PET-OMAD-S (machine-learned potential) run on AuCaAs (space group P-62m) finished: bulk modulus = 79 GPa
DFT (PBEsol) run on ZnLi2GeSe4 (space group I-42m) finished: volume = 23 Å³/atom; vs observed: ZnLi2GeSe4 (Pc): volume = 23.15 Å³/atom (296 K, diffraction)
PBEsol+DMFT run on Al6Fe5 (space group Immm), under biaxial strain of -0.5% in the (010) plane finished: largest lasting moment of a d shell in the paramagnet = 1.639 μB, largest instantaneous moment of a d shell = 2.139 μB
r2SCAN+D3(BJ) run on Cu4Sb4Se3STe4 (space group Pm), under biaxial strain of -1% in the (001) plane finished: lattice constant a = 7.070 Å, lattice constant b = 4.091 Å, lattice constant c = 13.90 Å, density = 6.372 g/cm³, mean distance to the nearest neighbour = 2.651 Å, shortest distance from Te to its first shell of neighbours = 2.579 Å
PET-MAD-S 1.6 (machine-learned potential) run on La3Ni2C6 (space group I4/mmm) finished: lowest optical phonon at the zone centre (negative if imaginary) = -350.9 cm⁻¹
SCAN run on BiSc2Y2S3 (space group Cmmm) (remark: doubtful: it includes the strain energy of another functional's geometry) finished: energy of formation = -1.8 eV/atom
r2SCAN meta-GGA run on Fe4Pt3Ni2 (space group C2/m) finished: density of states within about 0.2 eV of the Fermi level = 0.593 states/eV per atom, spin polarisation near the Fermi level = -55.47 %, largest spin moment on one atom = 3.129 μB
OFR2 run on Hf3Ti3Ni4Zn2 (space group I4/mmm), I4/mmm order with 100% unlike pairs finished: computed band gap = 0.0 eV
N12 run on ZnCd3S3Te (space group P3m1), +2% axial strain in the [11-20] direction finished: computed band gap = 0.0 eV
DFT-LDA run on Al6ScMg (space group P4/mmm) (remark: doubtful: it includes the strain energy of another functional's geometry) finished: energy of formation = -0.2 eV/atom
SevenNet-0 (machine-learned potential) run on CsPbBr3 (cesium lead tribromide) (space group R-3c) finished: volume = 42 Å³/atom; vs observed: CsPbBr3 (Pnma): volume = 39.66 Å³/atom (293 K, diffraction)
r2SCAN meta-GGA run on Zn8Pt (space group I4/mmm) finished: density of states within about 0.2 eV of the Fermi level = 0.240 states/eV per atom